Cu2GeSSe2 [Cmc21], -1.2% (010) biaxial strain; vdW-DF-C09; strain energy Es: 2.075 meV atom⁻¹; average of the two in-plane principal stresses (tension taken as positive): -1.373 GPa
PtZrBa2O6 [Fm-3m]; DFT-LDA; νH: 0.274; polycrystalline longitudinal sound velocity: 6.306 km s⁻¹; isotropic aggregate VS: 3.521 km s⁻¹; Debye temperature from elastic constants: 493.3 K
Ga4InN3As2 [R3m]; PET-OMAD-S (machine-learned potential); single-crystal elastic constant C44: 37.03 GPa; νH: 0.337; calculated Vickers hardness (empirical relation): 5.559 GPa; polycrystalline longitudinal sound velocity: 5.014 km s⁻¹; isotropic aggregate VS: 2.487 km s⁻¹; Debye temperature from elastic constants: 327.5 K
SrCaAuBi [F-43m]; HSE06 hybrid DFT; enthalpy of formation: -0.88 eV per atom
LaAg3In2 [Cmmm]; PET-MAD-S 1.6 (machine-learned potential); enthalpy of formation: -0.34 eV per atom
In4AuNi3 [Im-3m]; r²SCAN-L; mean density of states in a window of roughly ±0.2 eV centred on EF: 0.387 states/eV per atom
Nb4C2SeSTe2 [Cm]; HSE03; mean density of states in a window of roughly ±0.4 eV centred on EF: 0.198 states/eV per atom
In3Sc4N7 [R3m]; DFT (PBEsol); hole effective mass (harmonic mean over directions): 0.411 m0; G_VRH: 123.0 GPa; VRH Young's modulus: 306.0 GPa; single-crystal elastic constant C11: 391.3 GPa; single-crystal elastic constant C12: 112.0 GPa
Ca4Ba2P2SbAs [I4mm]; r2SCAN meta-GGA; hole effective mass (harmonic mean over directions): 1.730 m0; highest phonon frequency at q = 0 for the cell used in the calculation: 318.1 cm^-1; ΔE_mix vs. P4mm BaCa2PSb and P4mm BaCa2PAs: 1.482 meV atom⁻¹
AuKSe2 [P4/mbm], -2% (100) biaxial strain; r2SCAN meta-GGA; atomic volume: 27.3 A^3/atom; vs experimental value: unstrained AuKSe2 (P4/mbm): volume = 27.16 Å³/atom (diffraction)
AlGa3PAs3 [Amm2], -0.75% (001) biaxial strain; DFT (PBEsol); min. optical phonon freq. at Γ (imag. as negative): 57.61 cm^-1
Ca2Si3GeO10 [P-1]; r2SCAN meta-GGA; highest phonon frequency at q = 0 for the cell used in the calculation: 1007 cm^-1; ΔE_mix vs. C2/c CaGe2O5 and C2/c CaSi2O5: -18.67 meV atom⁻¹
ScLiK2Br6 [I4/m]; DFT (PBEsol) (remark: doubtful); CBM effective mass: 2.38 m0
SnAu2Cu2Sc [Imm2]; optB88-vdW; mean density of states in a window of roughly ±0.4 eV centred on EF: 0.535 states/eV per atom
ZrCs2Cl6 [P-3m1], uniaxial [1-100] strain of +0.5%; HSE06 hybrid DFT; computed smallest valence-to-conduction band gap at the same k-point: 5.074 eV; strain energy Es: 0.046 meV atom⁻¹; applied uniaxial stress (σ > 0 for tension): 0.088 GPa; vs experimental value: ZrCs2Cl6 (Fm-3m): optical gap = 4.77 eV (nanostructure, UV-visible absorption onset)
GaCu3 [Pm-3m]; HSE03; mean density of states in a window of roughly ±0.4 eV centred on EF: 0.260 states/eV per atom
P2O2Te [I4/mmm]; r2SCAN meta-GGA; min. optical phonon freq. at Γ (imag. as negative): -442.1 cm^-1
Sr4NiPtCu2P4 [Imm2], +2% biaxial strain in the (001) plane, other dimensions held; MACE-MPA-0 (machine-learned potential); strain energy Es: 7.929 meV atom⁻¹; average of the two in-plane principal stresses (tension taken as positive): 2.875 GPa
Al3ScN4 [Amm2]; DFT (PBEsol); highest phonon frequency at q = 0 for the cell used in the calculation: 793.0 cm^-1
InGa5PBi5 [P3m1]; DFT (PBEsol); compression modulus: 44 GPa
InAl5P6 [P3m1]; DFT (PBEsol) (remark: without LO-TO splitting); ω_max(Γ): 468 cm^-1
calcite CaCO3 [R-3c], +2.25% biaxial strain in the (10-10) plane; GW (G0W0 from HSE06); computed smallest valence-to-conduction band gap at the same k-point: 8.882 eV
Sr2SiGeO6 [P21]; DFT (PBEsol) (remark: doubtful); mean distance to the closest neighbouring atom: 1.829 angstrom
CaMg2S3 [P-3m1]; DFT (PBEsol); compression modulus: 72 GPa
Bi2CdSrCs2 [P-4m2], lattice parameters set to Cs2SrMgBi2 values; HSE12 (remark: without LO-TO splitting); ω_max(Γ): 138 cm^-1
AlCaSr2 [P4mm]; SevenNet-0 (machine-learned potential) (remark: doubtful: it relaxed to a cell whose proportions differ from the given one's by over 8%); min. optical phonon freq. at Γ (imag. as negative): 44.60 cm^-1
MgZnSr4 [P4/mmm]; DFT (PBEsol); compression modulus: 18 GPa
Al2Cu4HfY [P-6m2]; r2SCAN meta-GGA; intrinsic resistivity at 300 K: 19.7 micro-ohm cm
Hg2Cd3SeTe4 [R3m], -0.8% (10-10) biaxial strain; DFT (PBEsol); min. optical phonon freq. at Γ (imag. as negative): 16.18 cm^-1
Al3MnTiHf2 [P6mm]; DFT (PBEsol) (remark: without LO-TO splitting); ω_max(Γ): 504 cm^-1
AuAgS4 [P2/c]; SCAN; computed band gap Eg: 0.60 eV
In3Al2P3As2 [Imm2]; DFT (PBEsol); min. optical phonon freq. at Γ (imag. as negative): 49.96 cm^-1